DFT-HSE06 gives Ge$_{7}$Si$_{3}$ (#160) a volume per atom of 22 Å3/atom. r²SCAN+rVV10 gives Ta2NiIrPt2Zn2 (C222) a volume per atom of 14 Å3/atom. DFT-HSE06 gives Al$_{2}$AsIn$_{2}$PSb$_{2}$ (#8) a volume per atom of 28 Å3/atom. DFT-HSE06 gives tetragonal O$_{3}$W (#130) (+3% [110] uniaxial strain) a volume per atom of 14 Å3/atom. When unstrained O3W (P4/ncc) is measured, the volume is 13.74 Å³/atom (diffraction). SOGGA gives C$_{3}$NbTaW$_{2}$ (#160) a volume per atom of 12 Å3/atom. PET-OMat-S (machine-learned potential) predicts that Ru2Ni (P-3m1) (+2.4% biaxial strain in the (0001) plane) has a volume per atom of 13 Å3/atom. PET-OMAD-S (machine-learned potential) gives IrScTi (#189) a volume per atom of 18 Å3/atom. PET-MAD-S 1.6 (machine-learned potential) predicts that CuNaSe (#63) (at 4 gigapascals) has a volume per atom of 19 Å3/atom. In the lab, CuNaSe (P4/nmm) at ambient pressure shows a volume of 19.11 Å³/atom (diffraction). PET-OMAD-S+D3(BJ) (machine-learned potential) predicts that Ca2CdIBr5 (Cm) (+2.4% uniaxial strain along [010]) has a volume per atom of 30 Å3/atom. DFT-PBEsol predicts that Al$_{3}$CoNiRu (#99) ((110) plane strained biaxially by +1%) has a volume per atom of 12 Å3/atom. DFT (LDA) predicts that Cd$_{2}$Na$_{2}$SnTe$_{4}$ (#12) has a volume per atom of 30 Å3/atom. rev-vdW-DF2 predicts that Cd$_{2}$GaNaS$_{2}$Se$_{2}$ (#42) has a volume per atom of 27 Å3/atom. r²SCAN+D3(BJ)-ATM predicts that Li$_{2}$O (#136) ((110) plane strained biaxially by -3.6%) has a volume per atom of 9 Å3/atom. In experiments on unstrained Li2O (Fm-3m), the volume is 8.26 Å³/atom (diffraction). DFT-PBEsol gives Cs$_{3}$S$_{2}$Se$_{2}$Ta (#42) ((001) plane strained biaxially by -1%) a volume per atom of 37 Å3/atom. DFT-PBEsol gives Cu$_{2}$Ni$_{3}$Ti (#123) a volume per atom of 12 Å3/atom. DFT-r2SCAN gives NaCl-type BaSe a volume per atom of 37 Å3/atom. When it is measured, the volume is 35.94 Å³/atom (diffraction). EAM (force field) gives Al$_{3}$Au$_{5}$PdZr$_{3}$ (#44) a volume per atom of 19 Å3/atom. SevenNet-0 (machine-learned potential) predicts that BiCaO$_{3}$ (#146) (at 15 gigapascals) has a volume per atom of 13 Å3/atom. DFT-PBEsol predicts that MgCu2SiSe4 (Pmn21) (-2.4% uniaxial strain along [010]) has a volume per atom of 21 Å3/atom. Experimentally, unstrained MgCu2SiSe4 (Pmn21) has a volume of 21.98 Å³/atom (293 K, diffraction). DFT-r2SCAN gives chalcopyrite MgN$_{2}$Si ((001) plane strained biaxially by +2%) a volume per atom of 11 Å3/atom. DFT-HSE06 gives FeBi2 (I4/mcm) (remark: doubtful) a volume per atom of 24 Å3/atom. DFT (LDA) predicts that GeZr$_{2}$ (#140) has a volume per atom of 19 Å3/atom. SevenNet-l3i5 (machine-learned potential) predicts that Al$_{2}$IrPt (#119) has a volume per atom of 14 Å3/atom. DFT (LDA) predicts that SnSi2 (P2/m) has a volume per atom of 24 Å3/atom. DFT-PBEsol predicts that CGe$_{3}$Si$_{6}$Sn$_{2}$ (#5) ((001) plane strained biaxially by +0.8%) has a volume per atom of 21 Å3/atom. DFT-PBEsol predicts that Al$_{2}$Hf$_{6}$Pt (#189) (at 4 gigapascals) has a volume per atom of 19 Å3/atom. r²SCAN-L gives FLaS (#194) a volume per atom of 19 Å3/atom. Measurements on FLaS (P4/nmm) find a volume of 18.96 Å³/atom (diffraction). DFT-r2SCAN predicts that Ni$_{6}$Si$_{4}$Ti (#187) has a volume per atom of 12 Å3/atom. PET-OMAD-S (machine-learned potential) predicts that Ge$_{4}$HfLu (#6) has a volume per atom of 18 Å3/atom. DFT-PBEsol gives Cs$_{3}$Hg$_{2}$Rb$_{3}$Te$_{3}$Zn (#44) a volume per atom of 40 Å3/atom. DFT (LDA) predicts that F$_{2}$HTl (#166) has a volume per atom of 18 Å3/atom. DFT-HSE06 predicts that Al$_{3}$Pt (#194) has a volume per atom of 16 Å3/atom.